Task: estimate the MACE-MPA-0 (machine-learned potential) result for Hf4AuCu2Ga in R-3m, no. 166.
Answer: volume 18 Å³/atom

Task: estimate the N12 result for Na2BeSnP2 in P3m1, no. 156 (cell parameters taken from Na2BeGeP2).
Answer: shear modulus (Hill average) 27.73 GPa, Young's modulus (Hill average) 71.85 GPa, elastic constant C11 154.3 GPa, elastic constant C12 42.66 GPa and elastic constant C13 21.79 GPa

Q: What does r2SCAN meta-GGA give for A15 Nb?
A: The density is 8.335 g/cm³, the mean distance to the nearest neighbour is 2.723 Å, the lattice constant a is 5.291 Å and the mean distance from the Nb site to its first shell of neighbours is 3.048 Å.
As measured, Nb (phase not stated) has a density of 8600 kg/m³ (100 K).

Task: estimate the N12 result for Sc6Zn5In in Cmmm, no. 65.
Answer: volume 19 Å³/atom

Task: estimate the SevenNet-0 (machine-learned potential) result for SbGaCl6 in R-3.
Answer: bulk modulus 16 GPa

Task: estimate the DFT (PBEsol) result for hcp Fe in P63/mmc, no. 194 (+1% strain applied along the [1-100] axis).
Answer: volume 10 Å³/atom
When unstrained Fe (Im-3m) is measured, the volume is 11.84 Å³/atom (diffraction).

Q: What does DFT (PBEsol) give for ZrIrAs in P4/nmm, no. 129?
A: The density of states within about 0.2 eV of the Fermi level is 0.666 states/eV per atom.

Q: What does rVV10 give for Nb2Se in P4/nmm, no. 129 (biaxially strained by +2% in the (001) plane, cell otherwise fixed)?
A: The density of states within about 0.2 eV of the Fermi level is 0.656 states/eV per atom, the energy relative to the unstrained cell is 15.18 meV/atom and the mean in-plane stress, positive in tension is 5.900 GPa.

Task: estimate the rev-vdW-DF2 result for HfZrPt2Pd4 in P4/mmm, no. 123.
Answer: density of states within about 0.2 eV of the Fermi level 0.297 states/eV per atom

Q: What does r2SCAN meta-GGA give for TaAl in P4/mmm, no. 123?
A: The density is 10.41 g/cm³, the mean distance to the nearest neighbour is 2.820 Å, the lattice constant a is 2.820 Å, the lattice constant c is 4.168 Å and the mean distance from the Al site to its 14 nearest neighbours is 3.024 Å.

Task: estimate the rVV10 result for C22H14N2 in P21/c, no. 14 (at 6 GPa).
Answer: lowest optical phonon at the zone centre (negative if imaginary) 60.35 cm⁻¹

Q: What does r2SCAN+D3(BJ) give for Ta2Se in P4/nmm, no. 129 ((001) plane strained biaxially by -3%) (remark: doubtful)?
A: The energy relative to the unstrained cell is 39.09 meV/atom.

Task: estimate the vdW-DF-cx result for CoSn in Pm-3m (on the lattice of CoAl).
Answer: bulk modulus 494 GPa

Q: What does PET-OMAD-S (machine-learned potential) give for La2Pt2CuAuZn4 in P-4m2, no. 115 (+0.75% strain applied along the [110] axis)?
A: The energy relative to the unstrained cell is 0.130 meV/atom and the uniaxial stress, positive in tension is 0.283 GPa.

Q: What does DFT (PBEsol) give for KNbSe3 in Pm-3m, no. 221?
A: The volume is 26 Å³/atom.

Task: estimate the DFT (PBEsol) result for Ca3In2As4 in C2/m.
Answer: bulk modulus 46 GPa

Q: What does DFT (PBEsol) give for NiAl2B2 in P4/mbm, no. 127?
A: The lowest optical phonon at the zone centre (negative if imaginary) is 179.7 cm⁻¹.

Task: estimate the HSE06 hybrid DFT result for Ta3W3Ti2 in Immm, no. 71 (at 16 GPa).
Answer: density of states within about 0.2 eV of the Fermi level 0.659 states/eV per atom

Task: estimate the PET-OMat-S (machine-learned potential) result for In7NAs6 in R3m, no. 160.
Answer: elastic constant C44 22.52 GPa, Poisson's ratio (Hill average) 0.299, Vickers hardness (empirical estimate) 3.642 GPa, longitudinal speed of sound in a polycrystal 3.932 km/s, transverse speed of sound in a polycrystal 2.106 km/s and elastic Debye temperature 231.6 K

Task: estimate the DFT (PBEsol) result for Cu2CoAl3 in P4/mmm.
Answer: net moment 0.1 μB/atom

Task: estimate the PET-MAD-S 1.6 (machine-learned potential) result for HgZn6S7 in R3m, no. 160 (remark: without LO-TO splitting).
Answer: top optical phonon 346 cm-1

Task: estimate the PBEsol+DMFT result for monoclinic AlNbO4 in C2/m, no. 12.
Answer: calculated band gap 4.9 eV

Q: What does rev-vdW-DF2 give for ScCl3 in C2/m, no. 12 (at 2 GPa)?
A: The density is 2.736 g/cm³, the mean distance to the nearest neighbour is 2.469 Å and the mean distance from the Sc site to its 4 nearest neighbours is 2.469 Å.
When ScCl3 (D0_5 type, R-3) at ambient pressure is measured, the density is 2.39 g/cm³.

Task: estimate the DFT (PBEsol) result for TiMnAs in P-62m, no. 189.
Answer: volume 13 Å³/atom

Q: What does MACE-MPA-0 (machine-learned potential) give for LaCuSe3 in R-3c?
A: The elastic constant C44 is 4.34 GPa, the highest zone-centre vibration of the computed cell is 181.1 cm⁻¹, the Poisson's ratio (Hill average) is 0.439, the longitudinal speed of sound in a polycrystal is 3.668 km/s, the transverse speed of sound in a polycrystal is 1.207 km/s and the elastic Debye temperature is 145.1 K.

Q: What does DFT (PBEsol) give for UFe4B in P6/mmm (remark: doubtful)?
A: The net moment is 0.4 μB/atom.

Task: estimate the DFT-LDA result for ordered SrMg0.5Cd1.5 in Cm, no. 8.
Answer: density of states within about 0.2 eV of the Fermi level 0.669 states/eV per atom

Task: estimate the DFT (PBEsol) result for MgCd3O4 in Pmmm (-1.5% biaxial strain in the (001) plane).
Answer: density of states within about 0.2 eV of the Fermi level 0.075 states/eV per atom, energy relative to the unstrained cell 4.084 meV/atom and mean in-plane stress, positive in tension -3.430 GPa

Task: estimate the r2SCAN meta-GGA result for Co6SiGe3 in Cm (-2.4% uniaxial strain along [001]).
Answer: volume 12 Å³/atom

Task: estimate the r2SCAN+D3(BJ) result for AuAg6 in R-3m, no. 166 (at 2.5 GPa).
Answer: calculated band gap 0.0 eV

Task: estimate the vdW-DF2 result for GaIn4As2Sb3 in I-4m2.
Answer: volume 36 Å³/atom

Task: estimate the MS2 result for Mg2HfAl in P4/mmm, no. 123 (cell parameters taken from Mg2HfIn).
Answer: density of states within about 0.2 eV of the Fermi level 0.441 states/eV per atom and mean Fermi velocity 5.275 10⁵ m/s